1. Zr3NbCN3 [Amm2]: TM computed VBM–CBM gap 0.00 eV
2. BiVCl6 [R-3]: DFT (LDA) cell volume per atom 22.1 Å³ per atom
3. CoPdSi4 [P4/mmm]: DFT (r2SCAN) cell volume per atom 14.0 Å³ per atom
4. GaAl7P2As6 [Pm]: DFT (LDA) hole effective mass (harmonic mean over directions) 0.239 m_e
5. Zr2PtCo [P21/m]: MACE-MPA-0 (machine-learned potential) lowest q = 0 optical phonon frequency ν_opt (minus sign if imaginary) 55.81 cm^-1
6. Cu4Al [P213], under biaxial strain of +2% in the (001) plane: PET-OMat-S (machine-learned potential) cell volume per atom 12.7 Å³ per atom
7. ScSb [P63/mmc], initial structure: wurtzite: HISS K0 56 GPa [observed: ScSb (Fm-3m): bulk modulus 58 GPa (powder, synchrotron X-ray diffraction under pressure)]
8. MgLaNO [Pca21]: DFT (r2SCAN) a-axis length 5.738 Å, b lattice parameter 8.110 Å, c-axis length 5.383 Å, crystal density 5.124 g cm⁻³, average nearest-neighbor distance ⟨dNN⟩ 2.114 Å
9. V2ReS3Se3 [Cm]: SOGGA magnetic moment 0.08 Bohr magnetons per atom
10. MoTi2SSe5 [P3m1]: rev-vdW-DF2 formation enthalpy -0.97 eV per atom
11. Ga4Al2As3Sb3 [P3m1]: DFT (r2SCAN) a-axis length 4.184 Å, c-axis length 20.53 Å, crystal density 4.924 g cm⁻³, average nearest-neighbor distance ⟨dNN⟩ 2.519 Å, shortest Ga–X distance (X in the first shell) 2.450 Å, longest center-to-vertex distance in the Ga coordination polyhedron 2.653 Å
12. ordered Ta0.5Nb0.5Ir3 [P-6m2], under biaxial strain of +3% in the (0001) plane: DFT (r2SCAN) out-of-plane strain ε⊥ for the (0001) orientation -1.671 %
13. SrCu3Ge4O12 [Im-3]: B3PW91 largest atomic spin magnetic moment 0.706 μB
14. La2Fe2SiGe3 [P-1]: PET-OMat-S (machine-learned potential) cell volume per atom 19.4 Å³ per atom
15. In4BP5 [R3m], fixed Ga4BP5 cell: optB88-vdW computed VBM–CBM gap 0.00 eV
16. FeSbO4 [I41md]: hybrid DFT (HSE06) conduction-band effective mass 0.41 m_e
17. LaY3Ag2 [P4/mmm]: WC DOS within ~0.2 eV of EF 1.190 states/eV per atom
18. Co3Ga [Immm]: PBEsol+SOC DOS within ~0.2 eV of EF 1.093 states/eV per atom, largest atomic spin magnetic moment 1.528 μB, largest magnitude of the atomic orbital moment μL 0.069 μB
19. Na6CrS4 [P63mc], ferromagnetic (0001) sheets with alternating magnetization: DFT (r2SCAN) magnetic moment 0.00 Bohr magnetons per atom
20. PtNi7 [P-6m2]: MACE-MPA-0 (machine-learned potential) K0 207 GPa
21. TiAlN2 [R-3m]: MACE-MPA-0 (machine-learned potential) cell volume per atom 9.1 Å³ per atom
22. Nb6FeSb2 [P-62m]: DFT (LDA) (remark: doubtful: it includes the strain energy of another functional's geometry) formation enthalpy -0.17 eV per atom
23. C2H7N3S2 [P-1], pressure: 3 GPa: HSE06+D3(BJ) (remark: doubtful: the cell may not be fully relaxed) computed VBM–CBM gap 2.34 eV
24. SrNiGe2 [Cmcm], +2.4% biaxial strain parallel to (010), zero out-of-plane strain: DFT (r2SCAN) DOS within ~0.2 eV of EF 0.526 states/eV per atom, energy difference ΔE with respect to the unstrained lattice 10.64 meV atom⁻¹, mean in-plane stress σ∥ (positive = tensile) 3.549 GPa
25. MoIrNi [P21/m], under biaxial strain of -0.5% in the (001) plane: hybrid DFT (HSE06) DOS within ~0.2 eV of EF 0.545 states/eV per atom, energy difference ΔE with respect to the unstrained lattice 0.981 meV atom⁻¹, mean in-plane stress σ∥ (positive = tensile) -2.304 GPa
26. Pt10GaPb [Pmmm]: DFT (PBEsol) (remark: without LO-TO splitting) highest Γ-point phonon frequency 198 cm^-1
27. HfZrW2C2N2 [C2/m]: SevenNet-0 (machine-learned potential) formation enthalpy -0.57 eV per atom
28. InAlTeS2 [Cm]: HSE12s computed minimum vertical band gap 1.158 eV, hole effective mass (harmonic mean over directions) 0.508 m_e
29. Tl2CdTe2 [P21/m]: OFR2 (remark: doubtful: it includes the strain energy of another functional's geometry) formation enthalpy -0.26 eV per atom
30. Mn2Au10AlIn [I4/mmm], spins ferromagnetic: DFT (PBEsol) DOS within ~0.4 eV of EF 0.442 states/eV per atom, spin polarization ratio near the Fermi energy -30.81 %, largest atomic spin magnetic moment 3.965 μB
31. Mg2ScPd3 [P4/mmm]: M06-SX computed VBM–CBM gap 0.00 eV
32. Ga2Al4As3Sb3 [P3m1]: hybrid DFT (HSE06) computed minimum vertical band gap 0.610 eV, hole effective mass (harmonic mean over directions) 0.233 m_e